| Crystal | Space group | System | experiment | Functional | Remark | Result |
|---|---|---|---|---|---|---|
| Nb2WZn | P4/mmm, No. 123 | - | - | PBEsol | - | elastic stiffness constant C13 145.6 GPa; elastic stiffness constant C33 255.0 GPa; elastic stiffness constant C44 89.83 GPa; Voigt-Reuss-Hill Poisson ratio ν_VRH 0.312; longitudinal acoustic velocity (polycrystalline average) 5.259 km s⁻¹; vt (polycrystal) 2.749 km s⁻¹ |
| GeInSbSe | P3m1, No. 156 | - | - | rVV10 | without LO-TO splitting | top zone-centre optical mode 235 1/cm |
| Fr2ZnF5 | P4/mmm, No. 123 | +2% [110] uniaxial strain | - | PBEsol | doubtful: the average over energy may be far from the value at the Fermi level itself, and can even change the other way | density of states within about 0.2 eV of the Fermi energy 0.890 states/eV per atom |
| In2Ga2AlP5 | I-4m2, No. 119 | - | - | SCAN0 | - | calculated lowest direct bandgap 3.076 eV |
| CoNiCu | P4mm, No. 99 | - | - | SevenNet-0 (machine-learned potential) | without LO-TO splitting | top zone-centre optical mode 258 1/cm |
| CdIn2SiN4 | I-42m, No. 121 | at 10 GPa | - | DSH | - | calculated lowest direct bandgap 2.572 eV |
| Li2SnSe3 | Imm2 | - | Li2SnSe3 (Cc): volume = 25.08 Å³/atom (173 K, diffraction) | PBEsol | - | atomic volume 25 A^3/atom |
| K2AgRhH6 | P-3m1, No. 164 | - | - | r2SCAN | - | atomic volume 15 A^3/atom |
| MgTi2O4 | Cmcm, No. 63 | - | - | HSE06 | - | calculated VBM–CBM gap 0.0 eV |
| Zr2SnS2Se4 | P3m1 | -1.2% uniaxial strain along [11-20] | - | rVV10 | - | atomic volume 25 A^3/atom |
| YbCo2Ge2 | I4/mmm, No. 139 | - | - | BEEF-vdW | - | atomic volume 16 A^3/atom |
| Ca4Ru | Pm-3m, No. 221 | - | - | HSE06 | - | Voigt-Reuss-Hill Poisson ratio ν_VRH 0.278; longitudinal acoustic velocity (polycrystalline average) 4.462 km s⁻¹; vt (polycrystal) 2.474 km s⁻¹; elastic-constant Debye temperature TD 251.4 K |
| Y3RhAl3Sn2 | P-62m, No. 189 | - | - | PBEsol | - | compression modulus 88 GPa |
| HfPbGe2O8 | Pmmm, No. 47 | - | - | PET-MAD-S 1.6 (machine-learned potential) | - | lowest zone-center optical phonon frequency (negative if imaginary) 75.63 1/cm; orientation-averaged phonon thermal conductivity at 300 K 13.94 W/m·K; direction-averaged lattice contribution to the thermal conductivity at 300 K with every element isotopically pure 14.06 W/m·K |
| La2AgSn3 | Cm, No. 8 | - | - | SG4 | - | atomic volume 26 A^3/atom |
| Sr2PtAl2Ga | P-6m2 | - | - | rSCAN | doubtful: it includes the strain energy of another functional's geometry | E_form -0.6 eV atom⁻¹ |
| HRhS2 | Pmn21 | -1% biaxial strain in the (010) plane | - | vdW-DF-cx | - | calculated lowest direct bandgap 0.493 eV |
| ordered AlP0.5As0.5 | R3m, No. 160 | - | - | HSE06 | - | calculated lowest direct bandgap 3.016 eV |
| Ga3AlPAs3 | R3m, No. 160 | at 4 GPa | - | PBEsol | without LO-TO splitting | top zone-centre optical mode 397 1/cm |
| Cs3Ag2Cl2Br3 | I4/mmm, No. 139 | +1% [110] uniaxial strain | - | r2SCAN | - | mean transverse normal strain -0.216 % |
| zinc-blende BP | - | under uniaxial strain of +2% in the [110] direction, other dimensions fixed | unstrained BP (zinc blende, F-43m): highest zone-centre phonon = 794 cm⁻¹ (300 K, Raman scattering) | PBEsol | without LO-TO splitting | top zone-centre optical mode 804 1/cm |
| SrMg3SnN4 | Cm, No. 8 | +2.25% (001) biaxial strain | - | DD-r²SCANH | - | calculated lowest direct bandgap 2.619 eV |
| YNi3ZnAl | P2/m, No. 10 | - | - | MACE-MPA-0 (machine-learned potential) | without LO-TO splitting | top zone-centre optical mode 345 1/cm |
| AgAlS2 | P3m1, No. 156 | ε_biax = +1% in the (10-10) plane, all other strains zero | - | r2SCAN | - | lowest zone-center optical phonon frequency (negative if imaginary) 25.34 1/cm |
| Y2Rh3Ge | R-3m, No. 166 | - | - | PBEsol+DMFT | - | largest long-lived d-shell local moment in the paramagnetic state 0.034 μ_B; largest instantaneous d-shell magnetic moment 1.194 μ_B; m*/m_band 1.058 |
| MgZn2Se3 | I-4m2, No. 119 | -2% (001) biaxial strain | unstrained MgZn2Se3 (alloy, P63mc): thermal conductivity = 2.287 W/(m K) (295 K, photopyroelectric calorimetry) | PET-OMat-S (machine-learned potential) | - | orientation-averaged phonon thermal conductivity at 300 K 11.84 W/m·K; 300 K lattice thermal conductivity (LTC) transverse to the c axis 13.18 W/m·K; direction-averaged lattice contribution to the thermal conductivity at 300 K with every element isotopically pure 12.38 W/m·K |
| ScSnTe | P4/nmm, No. 129 | at 1 GPa | - | r2SCAN | - | atomic volume 25 A^3/atom |
| NiAs-type AuSn | - | +2.4% (0001) biaxial strain | - | r2SCAN | doubtful | E_strain 12.46 meV per atom |
| gamma′-Ni4N | - | -2.4% (001) biaxial strain | - | r2SCAN | - | density of states within about 0.2 eV of the Fermi energy 1.355 states/eV per atom; spin polarisation of the electronic states near the Fermi level -62.31 %; largest local spin magnetic moment μ_spin 0.771 μ_B; E_strain 17.17 meV per atom; ⟨σ∥⟩ (tension positive) -11.98 GPa |
| Cd4Zn2Se3STe2 | C2, No. 5 | - | - | HSE06 | - | lowest zone-center optical phonon frequency (negative if imaginary) 41.87 1/cm |
| BaPt4Cd | F-43m | +2% biaxial strain in the (001) plane | - | r2SCAN | - | atomic volume 20 A^3/atom |
| ZrTaIrSi2 | F222, No. 22 | - | - | PBEsol+SOC | - | density of states within about 0.4 eV of the Fermi energy 0.830 states/eV per atom |